In the lab, Cs2Te (Pnma) shows a band gap of 3.2 eV (p-type). With HSE, we obtain for cesium telluride (Cs2Te) [Fm-3m, no. 225] a calculated band-gap energy of 2.54 eV.
With HSE, we obtain for a two-dimensional structure of tungsten selenide (WSe2) (on the lattice of TiSe2) (remark: doubtful: the run may have ended in a false, metastable or unconverged electronic or spin state) a calculated band-gap energy of 0.00 eV.
Calculations on PAsO4 [Pnma, no. 62] (-3% biaxial strain in the (100) plane, other dimensions held) with GLLB-SC yield a calculated smallest direct gap of 7.632 eV.
With DFT-LDA, we obtain for YNi2B2C [I4/mmm] (+3% biaxial strain in the (110) plane) a D(E) averaged from about 0.2 eV below to about 0.2 eV above EF of 0.490 states/eV per atom.
Calculations on Al8Se5S3 [Cm, no. 8] with DFT-LDA (remark: doubtful: it includes the strain energy of another functional's geometry) yield a heat of formation of -0.78 eV per atom.
Calculations on copper antimonide (Cu3Sb) [Pmmn, no. 59] (on the lattice of Ni3Sb) with GGA-PBEsol yield a mean nearest-neighbour (NN) spacing of 2.501 angstrom and an average nearest-neighbor distance at the 12-coordinate Cu site of 2.596 angstrom.
With GGA-PBEsol, we obtain for lanthanum copper silicide (La2CuSi) [P4/mmm, no. 123] a D(E) averaged from about 0.2 eV below to about 0.2 eV above EF of 0.764 states/eV per atom and a Fermi-surface average of vF of 3.407 10⁵ m/s.
Calculations on cubic MoPbO3 (at 4 GPa) with DFT-LDA yield a D(E) averaged from about 0.2 eV below to about 0.2 eV above EF of 0.391 states/eV per atom.
Calculations on tin beryllium sulfide (SnBeS2) [Cm, no. 8] with PBE+D3(BJ) yield an average nearest-neighbor distance at the 3-coordinate Be site of 2.088 angstrom.
Measurements on unstrained ZrB2 (P6/mmm) find a volume of 10.18 Å³/atom (diffraction). With GGA-PBE, we obtain for AlB2-type ZrB2 (+3.6% uniaxial strain along [11-20]) a volume of 10.5 Å^3/atom.
Measurements on LaLuO3 (perovskite, Pnma) find an optical gap of 5.6 eV. With PBE0, we obtain for lanthanum lutetium oxide (LaLuO3) [P3m1, no. 156] a calculated band-gap energy of 6.47 eV.
In the lab, SrSnO3 (Pnma) at ambient pressure shows a band gap of 3.93 eV. With GW (G₀W₀@PBE), we obtain for cubic SrSnO3 [Pm-3m] (at 5 GPa) a calculated band-gap energy of 3.37 eV.
Calculations on AlB7N8 [Cm, no. 8] with PBE+D3(BJ) yield a calculated smallest direct gap of 3.817 eV.
With CHGNet 0.3.0 (machine-learned potential), we obtain for titanium niobium molybdenum sulfide (Ti2NbMoS8) [C2/m, no. 12] (-1% biaxial strain in the (100) plane) a volume of 19.0 Å^3/atom.
With HSE06@PBE, we obtain for a two-dimensional structure of tin platinum selenide (SnPtSe4) (+2% biaxial strain in its plane) a calculated smallest direct gap of 1.889 eV.
Calculations on rhombohedral GeSb2Te4 with DFT-LDA yield a volume of 30.0 Å^3/atom.